DFT results

At the PET-OMat-S (machine-learned potential) level, Sr2LiCuP2 in Pmm2 ((2,2) superlattice) shows an energy of formation of -0.86 eV per atom. According to r2SCAN meta-GGA, Mg3ZnSeSTe2 in Pm ((2,2) superlattice) has a hole mass (harmonic mean over directions) of 0.529 m_e. According to HLE16, Li2TaNbFe2Sn2 in Pmn2_1 ((2,2) superlattice) (remark: doubtful) has a hole mass (harmonic mean over directions) of 1.118 m_e. At the HSE06 hybrid DFT level, LiAuP2 in Cc shows a calculated band gap of 0.67 eV. At the DFT (PBEsol) level, MnAsTe2 in R-3m ((2,2) superlattice) shows a density of 6.944 g/cm³, a mean distance to the nearest neighbour of 2.793 Å, a lattice constant a of 3.886 Å, a lattice constant c of 42.24 Å, a mean distance from As to its 6 nearest neighbours of 2.956 Å and a mean distance from Mn to its 6 nearest neighbours of 2.755 Å. At the HSE06 hybrid DFT level, AgGaSeS in P-4m2 (2 + 2 superlattice) shows a volume of 23.3 Å³ per atom. At the HSE06 hybrid DFT level, SrCuSi2 in Cmcm shows a volume of 19.3 Å³ per atom. According to r2SCAN+rVV10, wurtzite ZnS in P63mc has a volume of 19.4 Å³ per atom. Experimentally, it has a volume of 19.81 Å³/atom (diffraction). At the MACE-MPA-0 (machine-learned potential) level, HfZrIr3Ni3 in Pmm2 ((1,1) superlattice) shows a bulk modulus of 219 GPa. At the DFT-LDA level, Ta5Cu in P4/mmm shows a density of states within about 0.4 eV of the Fermi level of 1.028 states/eV per atom. At the r2SCAN meta-GGA level, ordered PbSe0.5S0.5 in P4/nmm ((2,2) superlattice) shows a calculated band gap of 0.63 eV. Measurements on PbSe0.5S0.5 (alloy, Fm-3m) find a band gap of 0.33 eV (300 K). At the r2SCAN meta-GGA level, Zn4SeTe3 in R3m shows an onset of strong absorption (10 per μm) of 2.899 eV, a reflectance at 589 nm of 25.46 %, a refractive index at 589 nm of 3.034, an extinction coefficient at 589 nm of 0.088, a refractive index at 193 nm of 1.962 and an extinction coefficient at 193 nm of 2.270. At the DFT (PBEsol) level, U2AsPS2 in P4/nmm ((1,1) superlattice) shows a net moment of 0.69 μB per atom. According to Stillinger-Weber (force field), Hg5ZnSeSTe4 in P3m1 ((1,1) superlattice) has a volume of 30.2 Å³ per atom. According to TPSS, Al2SeSCl2 in Pm has a hole mass (harmonic mean over directions) of 0.973 m_e and a median energy of the optical transitions of 7.680 eV. According to DFT (PBEsol), Cu2C2N2SeS in Pm ((3,3) superlattice) (remark: doubtful) has a mean electron mass of 0.51 electron masses. According to revTPSS, Ta2Pd in P4/nmm has a calculated band gap of 0.00 eV. At the r2SCAN meta-GGA level, Ag2AlGaS4 in P3m1 ((2,2) superlattice) shows an energy of formation of -0.68 eV per atom. According to BEEF-vdW, Sc4Mn4Si3Ge in Pm has a density of states within about 0.4 eV of the Fermi level of 0.972 states/eV per atom, a spin polarisation near the Fermi level of -17.60 % and a largest spin moment on one atom of 2.812 μB. At the mBJ level, K6OSe2 in P-3m1 shows an onset of strong absorption (10 per μm) of 5.128 eV, a reflectance at 589 nm of 7.593 %, a refractive index at 589 nm of 1.761, an extinction coefficient at 589 nm of 0.000, a refractive index at 193 nm of 2.487 and an extinction coefficient at 193 nm of 1.426. According to DFT-LDA, Ba2MgCu3P4 in P-4m2 has a density of states within about 0.4 eV of the Fermi level of 0.209 states/eV per atom. At the r2SCAN meta-GGA level, Sc2SeSF2 in P2_1/m ((2,2) superlattice) shows a volume of 14.5 Å³ per atom. According to SevenNet-0 (machine-learned potential), Co4Pt2Cu3Ni3 in Pmm2 ((1,1) superlattice) has a shear modulus (Hill average) of 56.85 GPa, a Young's modulus (Hill average) of 155.1 GPa, a Poisson's ratio (Hill average) of 0.364, a longitudinal speed of sound in a polycrystal of 4.832 km/s, a transverse speed of sound in a polycrystal of 2.235 km/s and an elastic Debye temperature of 326.7 K. According to r2SCAN meta-GGA, Ag2SiSSe2 in Cmc2_1 has an onset of strong absorption (10 per μm) of 2.337 eV, a reflectance at 589 nm of 27.10 %, a refractive index at 589 nm of 3.152, an extinction coefficient at 589 nm of 0.237, a refractive index at 193 nm of 2.046 and an extinction coefficient at 193 nm of 1.567. At the PET-OMat-S (machine-learned potential) level, Ti3Sb in Cmcm shows an energy of formation of -0.36 eV per atom. According to DFT (PBEsol), Cu2InAlS2Te2 in P1 has a hole mass (harmonic mean over directions) of 0.294 m_e. At the HSE06 hybrid DFT level, Y2CrFeIn in Pmmm (1 + 1 superlattice) shows a density of states within about 0.4 eV of the Fermi level of 0.576 states/eV per atom. According to DFT (PBEsol), ordered Cd0.5Hg0.5P2 in F222 has an energy of formation of -0.04 eV per atom. At the r2SCAN meta-GGA level, MnCu2Ag2ZnAl2 in P4mm ((1,1) superlattice) shows a calculated band gap of 0.00 eV. At the r2SCAN meta-GGA level, VWBC in Pmn2_1 ((1,1) superlattice) shows a density of states within about 0.4 eV of the Fermi level of 0.296 states/eV per atom. According to SOGGA, TiRhCu2Ni2 in Imm2 (1 + 1 superlattice) (remark: doubtful: the average over energy may be far from the value at the Fermi level itself, and can even change the other way) has a density of states within about 0.4 eV of the Fermi level of 0.922 states/eV per atom. At the PBEsol+DMFT level, ordered MoAs0.5P0.5 in Pmm2 ((4,4) superlattice) shows a largest lasting moment of a d shell in the paramagnet of 0.101 μB, a largest instantaneous moment of a d shell of 1.744 μB and a mass enhancement of the quasiparticles of 1.105.